Compound	Symmetry	Case	Theory	Remark	Result	experiment
L12 Fe3Pt	Pm-3m	+1.5% uniaxial strain along [110]	DFT-PBEsol	-	mean Fermi velocity 3.182 10⁵ m/s; spin polarisation near the Fermi level -49.02 %; largest spin moment on one atom 2.705 μB; energy relative to the unstrained cell 1.094 meV/atom; uniaxial stress, positive in tension 1.755 GPa	unstrained Fe3Pt (Pm-3m): ordered moment 2.7 μB (for Fe)
AsCu3	Pm-3m	-	DFT-r2SCAN	doubtful	mean Fermi velocity 9.324 10⁵ m/s	-
BaAu<sub>2</sub>	P6/mmm	constrained to the BaGe<sub>2</sub> lattice	DFT-r2SCAN	doubtful	mean Fermi velocity 5.438 10⁵ m/s	-
MgSe<sub>2</sub>	P-3m1	-	r2SCAN+D3(BJ)	-	mean Fermi velocity 4.289 10⁵ m/s; energy relative to the Pa-3 structure 500.0 meV/atom	-
LiAg<sub>3</sub>	Pm-3m	-	vdW-DF-cx	-	mean Fermi velocity 10.06 10⁵ m/s; shear modulus (Hill average) 29.35 GPa; Young's modulus (Hill average) 78.83 GPa; elastic constant C11 101.5 GPa; elastic constant C12 74.72 GPa; elastic constant C44 49.33 GPa	-
IrPd<sub>3</sub>	Pm-3m	-	DFT-PBEsol	doubtful	mean Fermi velocity 3.226 10⁵ m/s	-
AgInSeTe	R3m	(0001) plane strained biaxially by -2.4%	LAK	doubtful	mean Fermi velocity 3.031 10⁵ m/s	-
α-Ta<sub>2</sub>C	P-3m1	(11-20) plane strained biaxially by -1.5%	DFT-PBEsol	doubtful	mean Fermi velocity 4.095 10⁵ m/s	-
L1₂-ordered Pt<sub>3</sub>Ag	-	-	SCAN	-	mean Fermi velocity 4.225 10⁵ m/s	-
rock-salt LaS	Fm-3m	-	DFT-PBEsol	doubtful	mean Fermi velocity 7.042 10⁵ m/s	-
LaBi	P4/mmm	pressurized to 6 GPa	TM	doubtful	mean Fermi velocity 3.822 10⁵ m/s	-
Np	P4/nmm	-	DFT (LDA)	doubtful	mean Fermi velocity 2.086 10⁵ m/s	-
CrAl<sub>2</sub>	P6/mmm	-	DFT (LDA)	doubtful	mean Fermi velocity 2.314 10⁵ m/s	-
D022 NbPd3	I4/mmm	-2.4% biaxial strain in the (001) plane	DFT (LDA)	-	mean Fermi velocity 4.699 10⁵ m/s; energy relative to the unstrained cell 19.97 meV/atom; mean in-plane stress, positive in tension -9.188 GPa	-
L12 TiPt<sub>3</sub>	-	uniaxial strain ∥ [001]: +0.5%	DFT-r2SCAN	-	mean Fermi velocity 2.660 10⁵ m/s; energy relative to the unstrained cell 0.238 meV/atom; uniaxial stress, positive in tension 1.104 GPa	-
AuZn<sub>2</sub>Sn	P4/mmm	constrained to the AuZn<sub>2</sub>Ag lattice	TM	doubtful	mean Fermi velocity 11.56 10⁵ m/s	-
AlB2-type BaGa<sub>2</sub>	-	-	DFT-r2SCAN	doubtful	mean Fermi velocity 3.577 10⁵ m/s	-
Ru<sub>2</sub>CuAl	P4/mmm	-	DFT (LDA)	doubtful	mean Fermi velocity 4.003 10⁵ m/s	-
Au2InSn	P4/mmm	on the lattice of Au2AgSn	HSE12s	doubtful	mean Fermi velocity 10.29 10⁵ m/s	-
NbAg<sub>2</sub>	Immm	-	DFT-PBEsol	doubtful	mean Fermi velocity 3.458 10⁵ m/s	-
Sc<sub>2</sub>OsPd	P4/mmm	-	DFT-r2SCAN	doubtful	mean Fermi velocity 5.252 10⁵ m/s	-
Ni<sub>2</sub>AuZn	I4/mmm	(001) plane strained biaxially by -1.5%	r2SCAN-L	-	mean Fermi velocity 3.092 10⁵ m/s; energy relative to the unstrained cell 1.284 meV/atom; mean in-plane stress, positive in tension -1.534 GPa	-
HfAlS<sub>2</sub>	R-3m	-	DFT-HSE06	doubtful	mean Fermi velocity 7.265 10⁵ m/s	-
Cu<sub>3</sub>Ag	I4/mmm	constrained to the Cu<sub>3</sub>In lattice	PBEsol+SOC	doubtful	mean Fermi velocity 10.71 10⁵ m/s	-